## Li5Co2S4Br [Imm2]
GGA-PBEsol results
largest local magnetic moment (spin contribution): 1.405 μB

## orthorhombic CuGeO3 [Pmma], +4.5% shear strain between [001] and [100]
HSE06+D3(BJ) results
largest local magnetic moment (spin contribution): 0.758 μB

## Fe₂Se₃ (iron(III) selenide) [R3̄], FM
HSE results
largest local magnetic moment (spin contribution): 2.924 μB

## NiCN₂ (nickel carbodiimide) [P6₃/mmc], at the lattice parameters of PbCN₂
mBEEF results
largest local magnetic moment (spin contribution): 1.590 μB

## YTiTa₂O₈ [P2]
r2SCAN+rVV10 results
largest local magnetic moment (spin contribution): 0.850 μB

## FePd3B4 [Pmm2], spins parallel
r2SCAN+SOC results
largest local magnetic moment (spin contribution): 1.945 μB
maximum absolute site-resolved orbital moment m_orb: 0.015 μB

## Nb₂MoReTe₈ [P3m1]
MS0 results
largest local magnetic moment (spin contribution): 0.505 μB

## NdBiSbO₄Br [I4/mmm], at the lattice parameters of NdBiSbO₄I
v2-sregTM results
largest local magnetic moment (spin contribution): 2.765 μB

## CoGeO₃ (cobalt metagermanate) [R32], FM
r²SCAN results
largest local magnetic moment (spin contribution): 2.593 μB
measured: CoGeO3 (C2/c): ordered moment 2.86 μB (single crystal, for Co, 3 K, single-crystal neutron diffraction)

## TiNiO₃ [R3c]
HSE results
remark: not the ground state
largest local magnetic moment (spin contribution): 1.704 μB
measured: TiNiO3 (R-3): ordered moment 2.25 μB (for Ni)

## Sr₂UNiO₆ [Fm3̄m]
PBEsol+U results
largest local magnetic moment (spin contribution): 1.630 μB

## RbUF₆ [R3̄]
LDA+U results
largest local magnetic moment (spin contribution): 0.841 μB

## UCu₂P₂ [P3̄m1], +2.25% biaxial strain in (101̄0), no Poisson relaxation
HSE results
largest local magnetic moment (spin contribution): 1.878 μB
measured: unstrained UCu2P2 (P-3m1): ordered moment 2 μB (for U)

## CoGeF4 [C2/c], at 3 GPa
r²SCAN results
largest local magnetic moment (spin contribution): 2.663 μB

## NbCu₃ [Pm3̄m]
LDA results
remark: doubtful
largest local magnetic moment (spin contribution): 0.000 μB

## TaFeTe2 [P3m1], spins up-up-down
PBEsol+SOC results
largest local magnetic moment (spin contribution): 0.969 μB
maximum absolute site-resolved orbital moment m_orb: 0.034 μB

## MgMnCl6 [P312]
PBEsol+SOC results
largest local magnetic moment (spin contribution): 2.743 μB
maximum absolute site-resolved orbital moment m_orb: 0.003 μB

## GdOH [R-3m], on the lattice of AcOH
r2SCAN+SOC results
largest local magnetic moment (spin contribution): 6.701 μB
maximum absolute site-resolved orbital moment m_orb: 0.005 μB

## VSn₃S₇Se [P3m1]
sX-LDA results
largest local magnetic moment (spin contribution): 1.973 μB

## Fe₃In [Fm3̄m]
r²SCAN results
largest local magnetic moment (spin contribution): 2.824 μB

## EuCuSF [P4/nmm]
r²SCAN results
largest local magnetic moment (spin contribution): 6.552 μB

## CrRuIrGa [R3m]
HSE results
largest local magnetic moment (spin contribution): 2.658 μB

## NaHoS2 [R-3m]
TASK results
remark: not the ground state
largest local magnetic moment (spin contribution): 3.795 μB

## ordered Hf₂Fe₂CuRhAl₀.₅In₁.₅ [Fmm2], +1% biaxial strain in (001), no Poisson relaxation
GGA-PBEsol results
remark: doubtful
largest local magnetic moment (spin contribution): 1.268 μB

## MgV5O12 [C2], -2% uniaxial strain along [100]
HSE12s results
largest local magnetic moment (spin contribution): 2.290 μB
energy relative to the unstrained structure: 1.558 meV per atom
longitudinal stress in uniaxial tension (+) or compression (−): -1.872 GPa

## MgCrF₅ [C2/c]
AK13 results
largest local magnetic moment (spin contribution): 2.910 μB

## Sr3MgFe2O9 [P-3m1]
PBEsol+SOC results
largest local magnetic moment (spin contribution): 2.200 μB
maximum absolute site-resolved orbital moment m_orb: 0.003 μB

## CrSeBr (chromium selenide bromide) [C2/m]
r²SCAN results
largest local magnetic moment (spin contribution): 3.203 μB

## Tl2MnNiF7 [Imma]
PBE+U results
largest local magnetic moment (spin contribution): 3.830 μB

## Sr₂VInAl₂S₈ [P4̄2m]
B1WC results
largest local magnetic moment (spin contribution): 1.886 μB

## O (oxygen) [P4₂/mnm], under an applied pressure of 4.5 GPa
HSE06+D3 results
largest local magnetic moment (spin contribution): 0.830 μB

## MnFe4Pt3 [Pm], +2% biaxial strain in the (001) plane
r²SCAN results
remark: doubtful: the cells may differ in a second way, such as a distortion that only some of them made, so their differences needn't come from the stated change
largest local magnetic moment (spin contribution): 3.869 μB
energy relative to the unstrained structure: 9.489 meV per atom
⟨σ∥⟩ (tension positive): 4.766 GPa